First-principles data

TiBi₂ intermetallic (Fddd, orthorhombic); DFT-r2SCAN; formation energy per atom -0.16 eV per atom
lanthanum ruthenium germanide (La₂RuGe) (Amm2, orthorhombic); DFT-PBE; formation energy per atom -0.53 eV per atom
lithium rhodium phosphide (LiRh₆P₄) (P6̄m2, hexagonal); DFT-r2SCAN; volume per atom 13.6 Å3/atom
tetragonal perovskite PbCsCl₃ (P4/mbm, tetragonal); r²SCAN+rVV10; crystallographic density Dx 4.28 g/cc; energy above the lowest-energy combination of other phases 13 meV per atom; cohesive energy 3.39 eV per atom; vs experiment: PbCsCl3 (cubic perovskite, Pm-3m): density 4.168 g/cm³ (323 K, X-ray)
Li2CuN (P-3m1); DFT-r2SCAN; energy above the lowest-energy combination of other phases 27 meV per atom; electronic density of states at the Fermi level N(EF) 0.05 per eV per atom
Pt₂BeZn intermetallic (P4/mmm, tetragonal); DFT-r2SCAN; net magnetization 0.00 μ_B/atom
Sc2Ni2In (P4/mbm); DFT-r2SCAN; transport spin polarization (negative if minority spins dominate) 0.0 %; smallest principal plasma frequency 2.64 eV; maximum directional plasma frequency ωp,max 4.61 eV; resistivity × mean free path (ρλ) 18.2 10⁻¹⁶ Ω m²; ρ × λ (best axis) 11.5 10⁻¹⁶ Ω m²; ρλ along the worst axis 25.7 10⁻¹⁶ Ω m²
ThBe₂B₂O₇ (Pnma, orthorhombic); DFT-r2SCAN; formation energy per atom -3.09 eV per atom
DyAg2In (Fm-3m); DFT-r2SCAN; volume per atom 20.8 Å3/atom; vs experiment: volume 20.27 Å³/atom (diffraction)
CaUO4 (R-3m); r²SCAN+rVV10; lowest optical phonon frequency 165 cm^-1; frequency of the highest optical mode at the Γ point (LO–TO splitting included) 760 cm^-1; combined spectral width of the hyperbolic regions 449 cm^-1; lowest polar transverse optical phonon frequency ωTO 165 cm^-1
sodium indium sulfide (NaIn₂S₃) (P3̄m1, trigonal); r²SCAN+rVV10, for the best-conducting or the mean polarisation; photon energy for an interband contribution of 1 to the imaginary permittivity (light polarized along the best-conducting direction or polarization-averaged) 1.23 eV; lowest plasmon excitation energy (polarization-averaged or polarized along the best-conducting direction) 1.69 eV
In₂AgPS₂ (I4̄m2, tetragonal); r²SCAN+rVV10; electron DOS mass 0.11 m₀; smallest principal value of the conduction-band effective mass tensor 0.11 m₀; m*e along the heaviest axis 0.14 m₀; energy separation to the next conduction band at the CBM 1.87 eV; hole density-of-states effective mass 1.55 m₀; hole effective mass in the lightest direction 0.68 m₀
LaAuBi₂ intermetallic (P4/nmm, tetragonal); DFT-PBE; formation energy per atom -0.66 eV per atom
HfNI (P2₁/m, monoclinic); DFT-HSE06; computed minimum direct band gap 3.29 eV
K₃PS₄ (Pnma, orthorhombic); r²SCAN+rVV10; volume per atom 26.3 Å3/atom; vs experiment: volume 26.93 Å³/atom (diffraction)
K₃MoO₇P (C2/m, monoclinic); DFT-r2SCAN; volume per atom 15.4 Å3/atom; vs experiment: volume 15.26 Å³/atom (293 K, diffraction)
lithium barium antimonide (LiBaSb) (P6₃/mmc, hexagonal), element: Ba; r²SCAN+rVV10, harmonic; one-dimensional root-mean-square displacement of barium at 298 K from dispersion-corrected r2SCAN 0.112 Å
Ni₃InGa₂ intermetallic (P6/mmm, hexagonal); DFT-PBEsol; electrical resistivity at 300 K 8.8 μΩ cm
YNiO3 (C2/m); r²SCAN+U; volume per atom 10.6 Å3/atom
potassium lithium indium arsenide (K₂LiInAs₂) (Cmce, orthorhombic); DFT-r2SCAN; formation energy per atom -0.73 eV per atom
LiSn₂ intermetallic (P4/mmm, tetragonal), compare: mixture; LDA against the same mixture; ΔE_LDA vs. competing-phase mixture -6 meV per atom
PrNi₄Sn₂ intermetallic (I4/mcm, tetragonal); DFT-r2SCAN; formation energy per atom -0.38 eV per atom
CaTa4O11 (P6322), start: r²SCAN; GW (G0W0 from r²SCAN); computed E_gap 5.47 eV; vs experiment: band gap 4.4 eV (powder)
Zn₂VO₇I (Pc, monoclinic); r²SCAN, at 300 K with vibrations; vibrationally corrected r²SCAN volume at 300 K 13.13 Å3/atom; vs experiment: volume 12.99 Å³/atom (293 K, diffraction)